DFT results

Formula  Symmetry  System  Theory  Remark  Result  measured
Zn2HfZrO6  P4/mmm, #123  -  DFT-r2SCAN  doubtful  average DOS within approximately ±0.2 eV of the Fermi level 0.123 states/eV per atom  -
CeRhZn2In3  P-4m2, #115  -  DFT-PBEsol  -  average DOS within approximately ±0.2 eV of the Fermi level 1.112 states/eV per atom; degree of spin polarisation around EF 48.81 %; maximum spin magnetic moment on a single atom 0.502 μB  -
TiVCu2  Pmm2, #25  -  DFT (LDA)  -  average DOS within approximately ±0.2 eV of the Fermi level 0.777 states/eV per atom; mean Fermi velocity ⟨vF⟩ 3.350 10⁵ m/s  -
Zr3TaAl2C2  P3m1, #156  -  LAK  -  average DOS within approximately ±0.2 eV of the Fermi level 0.336 states/eV per atom  -
Ti2VCN2  P-3m1, #164  -  BLYP  doubtful  average DOS within approximately ±0.2 eV of the Fermi level 0.504 states/eV per atom  -
GaSn2N  P63/mmc, #194  -  LAK  doubtful: the k-mesh, or the interpolation on it, may be too coarse  average DOS within approximately ±0.2 eV of the Fermi level 0.349 states/eV per atom  -
Zr2CIn MAX phase  P63/mmc  -  DFT-PBEsol  -  average DOS within approximately ±0.2 eV of the Fermi level 0.282 states/eV per atom; Voigt–Reuss–Hill shear modulus 89.08 GPa; VRH Young's modulus 217.2 GPa; elastic stiffness constant C11 265.9 GPa; elastic stiffness constant C12 68.90 GPa; elastic stiffness constant C13 65.21 GPa  -
SnSi4C3Ge2  R3m, #160  at 3 GPa  DFT-PBEsol  -  average DOS within approximately ±0.2 eV of the Fermi level 0.169 states/eV per atom  -
Ru2AsS  Pmm2, #25  at 10 GPa  DFT (LDA)  -  average DOS within approximately ±0.2 eV of the Fermi level 0.510 states/eV per atom; mean Fermi velocity ⟨vF⟩ 3.841 10⁵ m/s  -
MoCo2  Fd-3m, #227  -  RPBE  -  average DOS within approximately ±0.2 eV of the Fermi level 1.620 states/eV per atom; degree of spin polarisation around EF -22.49 %; maximum spin magnetic moment on a single atom 0.622 μB  -
gallium(III) antimonide (GaSb)  R-3m, #166  -  DFT-PBE  -  average DOS within approximately ±0.2 eV of the Fermi level 0.510 states/eV per atom; mean Fermi velocity ⟨vF⟩ 12.89 10⁵ m/s  -
Co  Im-3m  -  DFT-PBE  -  average DOS within approximately ±0.2 eV of the Fermi level 1.499 states/eV per atom; mean Fermi velocity ⟨vF⟩ 3.193 10⁵ m/s; degree of spin polarisation around EF -80.60 %; maximum spin magnetic moment on a single atom 1.740 μB  Co (Im-3m): ordered moment = 1.7 μB (film, for Co)
Pt3NiGeSi3  Pm, #6  -  optB88-vdW  -  average DOS within approximately ±0.2 eV of the Fermi level 0.295 states/eV per atom  -
NbMoS4  P-6m2  -1% uniaxial strain along [11-20]  PBE+D3(BJ)  -  average DOS within approximately ±0.2 eV of the Fermi level 0.424 states/eV per atom; E(ε) − E(0) 1.192 meV atom⁻¹; uniaxial normal stress (compression negative) -1.940 GPa  -
δ-tungsten mononitride  -  -  DFT-PBEsol  -  average DOS within approximately ±0.2 eV of the Fermi level 0.496 states/eV per atom; mean Fermi velocity ⟨vF⟩ 7.239 10⁵ m/s; Voigt–Reuss–Hill shear modulus 181.8 GPa; VRH Young's modulus 474.6 GPa; elastic stiffness constant C11 688.2 GPa; elastic stiffness constant C12 205.7 GPa  WN (phase not stated): Young's modulus = 390 GPa (single crystal)
Ni6BSi2  P-62m, #189  -  PBE+D2  -  average DOS within approximately ±0.2 eV of the Fermi level 0.456 states/eV per atom  -
1T-germanium(IV) selenide  -  on the lattice of SnSe2  DFT-r2SCAN  doubtful  average DOS within approximately ±0.2 eV of the Fermi level 0.178 states/eV per atom  -
simple cubic elemental silicon  -  at 10 GPa  GFN1-xTB (tight binding)  -  average DOS within approximately ±0.2 eV of the Fermi level 0.585 states/eV per atom; mean Fermi velocity ⟨vF⟩ 8.378 10⁵ m/s; Voigt–Reuss–Hill shear modulus 75.49 GPa; VRH Young's modulus 196.1 GPa; elastic stiffness constant C11 334.3 GPa; elastic stiffness constant C12 76.41 GPa  Si (Fd-3m) at ambient pressure: Young's modulus = 162 GPa; Si (phase not stated) at ambient pressure: shear modulus = 66.5 GPa (isotropic average)
NbTaZr2Si4  Pmmm  -  DFT-PBEsol  -  average DOS within approximately ±0.2 eV of the Fermi level 0.449 states/eV per atom  -
CaIn2Si2  P4mm  +1% biaxial strain in the (001) plane  AM05  doubtful  average DOS within approximately ±0.2 eV of the Fermi level 0.181 states/eV per atom  -
ScPd  Pm-3m  -  DFT-PBE  -  average DOS within approximately ±0.2 eV of the Fermi level 0.675 states/eV per atom; mean Fermi velocity ⟨vF⟩ 6.239 10⁵ m/s  -
CoIr2Si6  P-3m1, #164  +2% uniaxial strain along [1-100]  DFT-PBE  -  average DOS within approximately ±0.2 eV of the Fermi level 0.338 states/eV per atom; E(ε) − E(0) 2.246 meV atom⁻¹; uniaxial normal stress (compression negative) 2.230 GPa  -
Co2PtSi6  P-3m1, #164  on the lattice of Co2NiSi6  DFT-PBEsol  -  average DOS within approximately ±0.2 eV of the Fermi level 0.210 states/eV per atom  -
LuBi2FeO6  R-3, #148  at 20 GPa  SCAN  -  average DOS within approximately ±0.2 eV of the Fermi level 0.300 states/eV per atom; degree of spin polarisation around EF -100 %; maximum spin magnetic moment on a single atom 0.866 μB  -